KScPb2O6 (Amm2, orthorhombic), at p = 8 GPa by PW91 => average DOS within approximately ±0.2 eV of the Fermi level 0.061 states/eV per atom
GeSiO4 (I-4, tetragonal), -1.2% (110) biaxial strain by PBE0@PBE => calculated direct band gap 7.691 eV
Ru4GeSn3 (R3, rhombohedral) by LDA => volume per atom 15.9 A^3/atom
B2 CoGa, -4.5% (001) biaxial strain by PET-MAD-S 1.6 (machine-learned potential) => volume per atom 11.2 A^3/atom; vs experiment: unstrained CoGa (Pm-3m): volume 11.98 Å³/atom (diffraction)
MoReS4, sheet, in-plane strain: +1.5%, biaxial by GGA-PBEsol => average DOS within approximately ±0.2 eV of the Fermi level 0.581 states/eV per atom, strain energy E_s 4.851 meV per atom, mean normal membrane stress (tension positive) 1.809 N/m
hexagonal BaVSe3, -3% (0001) biaxial strain by GGA-PBE => magnetic moment 0.22 Bohr magnetons per atom
Hg2AsBr (R3m, rhombohedral) by GGA-PBE => average DOS within approximately ±0.2 eV of the Fermi level 0.145 states/eV per atom
K4PCl (P-6m2) by GGA-PBEsol (remark: doubtful) => lattice parameter c 7.101 angstrom
cubic GaN, +0.75% [111] uniaxial strain by GW (G0W0 from LDA) => calculated band gap 2.70 eV; vs experiment: unstrained GaN (cubic, F-43m): band gap 3.3 eV
In2GaAs3 (I-4m2), on the lattice of In2GaP3 by r2SCAN0 => calculated direct band gap 1.893 eV
Al4P3Sb (R3m, rhombohedral) by PBE+D3(BJ) => calculated band gap 0.16 eV
MoNbN2 (P-6m2, hexagonal), -1.6% [0001] uniaxial strain by PET-OMat-S (machine-learned potential) => strain energy E_s 3.495 meV per atom, tension-positive uniaxial stress -6.744 GPa